With CAM-B3LYP+SOC, we obtain for SrPbV₂O₈ [P3̄] a theoretical minimum direct band gap of 7.068 eV.
With HISS, we obtain for Na₂Pd₃Se₄ [Fmmm] a theoretical minimum direct band gap of 1.694 eV and a harmonic average of the effective mass of holes over crystal directions of 0.784 m_0.
With r²SCAN, we obtain for Mg2Sc2MoWO8 [C2/m] (+1.5% uniaxial strain along [010], other dimensions held) (remark: not the ground state) a theoretical minimum direct band gap of 0.897 eV.
With HSE06, we obtain for C40 CrSi2 [P6222] a theoretical minimum direct band gap of 1.621 eV. In the lab, CrSi2 (P6222) shows a smallest direct gap of 0.67 eV (optical absorption).
With MS-PBEl, we obtain for ordered Ga₀.₃₇₅Al₀.₆₂₅As [P3m1] a theoretical minimum direct band gap of 1.168 eV.
Calculations on ordered Ga₀.₆Al₀.₄As₀.₂Sb₀.₈ [R3m] (-1.6% [0001] uniaxial strain) with r²SCAN (remark: doubtful: the gap is so narrow that the bands may be crossed or inverted) yield a theoretical minimum direct band gap of 0.050 eV.
Calculations on KTaAs₂ [I4̄2d] with HSE06 yield a theoretical minimum direct band gap of 1.087 eV.
Calculations on SnMoS₄ [R3m] with HSE06+D3(BJ) yield a theoretical minimum direct band gap of 1.514 eV and a harmonic average of the effective mass of holes over crystal directions of 0.857 m_0.
With r2SCAN0, we obtain for MgCu₂SiS₄ [Pmn2₁] (+1% equibiaxial strain in (001)) a theoretical minimum direct band gap of 4.020 eV. When unstrained MgCu2SiS4 (Pmn21) is measured, the band gap is 3.2 eV (powder, UV/Vis/NIR diffuse reflectance).
Calculations on ordered Cd₀.₂Hg₀.₈Te [Imm2] with r2SCAN0 yield a theoretical minimum direct band gap of 0.894 eV. In the lab, Cd0.2Hg0.8Te (alloy, F-43m) shows a band gap of 0.15 eV (295 K, standard empirical value).
Calculations on Al2Se5 [I4/m] (+2% uniaxial strain along [100], other dimensions held) with HSE06 yield a theoretical minimum direct band gap of 2.473 eV.
With HSE06, we obtain for AlB₃N₄ [P4̄3m] (-3% [111] uniaxial strain) a theoretical minimum direct band gap of 4.813 eV.
With HSE06, we obtain for ordered Mg₀.₄Zn₀.₆Se [R3m] (in the unit cell of Mg₂Zn₃S₅) a theoretical minimum direct band gap of 3.322 eV.
With DD-r2SCANH, we obtain for KCuO [I4/mmm] (-3% equibiaxial strain in (001)) a theoretical minimum direct band gap of 4.050 eV.
With PBEsol, we obtain for ordered In₀.₅Ga₀.₅P₀.₅As₀.₅ [Pmm2] (-2.4% [001] uniaxial strain) a theoretical minimum direct band gap of 0.336 eV.
Calculations on orthorhombic CsPbBr₃ (+1.6% [010] uniaxial strain) with DD-r2SCANH yield a theoretical minimum direct band gap of 4.867 eV.
With HSE06, we obtain for α-PbO2-type SnO₂ [Pbcn] a theoretical minimum direct band gap of 3.140 eV. In experiments on SnO2 (Pbcn), the band gap is 3.74 eV (film, optical transmission).
Calculations on KMgAgTe2 [I-4m2] with r2SCAN0 yield a theoretical minimum direct band gap of 3.248 eV.
Calculations on ordered Cs₀.₅K₀.₅MgP [P4mm] with vdW-DF2 yield a theoretical minimum direct band gap of 1.180 eV.
With B1WC, we obtain for Zn₆S₃Se₂Te [P4̄m2] a theoretical minimum direct band gap of 2.032 eV.
With B3PW91, we obtain for wurtzite CdS [P63mc] (+0.5% biaxial strain in the (11-20) plane) a theoretical minimum direct band gap of 2.274 eV. Experiment gives unstrained CdS (greenockite, P63mc) a band gap of 2.4 eV.
With DD-RSH-CAM, we obtain for KIF₆ [R3̄] a theoretical minimum direct band gap of 7.697 eV.
Calculations on SnSi3O8 [P-4] with AM05 yield a theoretical minimum direct band gap of 4.016 eV.
Calculations on SrO₂ [Cmcm] with r2SCAN+D4 yield a theoretical minimum direct band gap of 3.366 eV.